Calculations on Be [P4₂/mnm] with r2SCAN yield a V/N of 8.0 A^3/atom. When Be (P63/mmc) is measured, the volume is 8.11 Å³/atom (diffraction). With PBEsol, we obtain for rock-salt InN [Fm-3m] a V/N of 12.5 A^3/atom. In experiments on InN (P63mc), the volume is 15.39 Å³/atom (diffraction). With CHGNet 0.3.0 (machine-learned potential), we obtain for cubic Laves phase NaPt₂ a V/N of 18.6 A^3/atom. Experimentally, it has a volume of 17.45 Å³/atom (diffraction). Calculations on InAlO₃ [P6₃/mmc] (uniaxially strained by -1% along [0001]) with PET-OMat-S (machine-learned potential) yield a V/N of 11.2 A^3/atom.